DFT results

Q: What does MEAM (force field) give for orthorhombic NiFe2Mn2 [Fmm2]?
A: The cell volume per atom is 12 Å³ per atom.

Task: estimate the r2SCAN+rVV10 result for tetragonal indium monoantimonide [P4/mmm].
Answer: cell volume per atom 28 Å³ per atom
Experimentally, InSb (F-43m) has a volume of 34.12 Å³/atom (diffraction).

Q: What does DFT (PBEsol) give for orthorhombic VTiO4 [Pmn21] (+1.5% biaxial strain in the (001) plane)?
A: The cell volume per atom is 10 Å³ per atom.

Q: What does DFT (r2SCAN) give for trigonal ordered Cd0.5Hg0.25Zn0.25Te [P3m1]?
A: The cell volume per atom is 34 Å³ per atom.

Task: estimate the PET-MAD-S 1.6 (machine-learned potential) result for LiAlPI [P63mc] (-1% biaxial strain in the (0001) plane).
Answer: cell volume per atom 26 Å³ per atom

Task: estimate the DFT (PBEsol) result for monoclinic ordered Sc0.5In0.125Al0.25Ga0.125N [P2/m] (-1% uniaxial strain along [010]).
Answer: cell volume per atom 10 Å³ per atom

Task: estimate the PET-OMat-S (machine-learned potential) result for trigonal ordered Sn0.25Si0.25Ge0.5 [P3m1].
Answer: cell volume per atom 26 Å³ per atom

Task: estimate the SevenNet-0 (machine-learned potential) result for tetragonal CoMnSr2O6 [P4/mmm].
Answer: cell volume per atom 12 Å³ per atom

Q: What does DFT (PBE) give for Au2GaAl3 [Pmmm]?
A: The cell volume per atom is 19 Å³ per atom.

Q: What does DFT-LDA give for AuInSSe [P3m1]?
A: The cell volume per atom is 25 Å³ per atom.

Task: estimate the PET-OMat-S (machine-learned potential) result for orthorhombic Ni5Co3B4 [Amm2] (-1% biaxial strain in the (001) plane).
Answer: cell volume per atom 9 Å³ per atom

Q: What does rVV10 give for trigonal Ge2V2Te5 [P-3m1]?
A: The cell volume per atom is 27 Å³ per atom.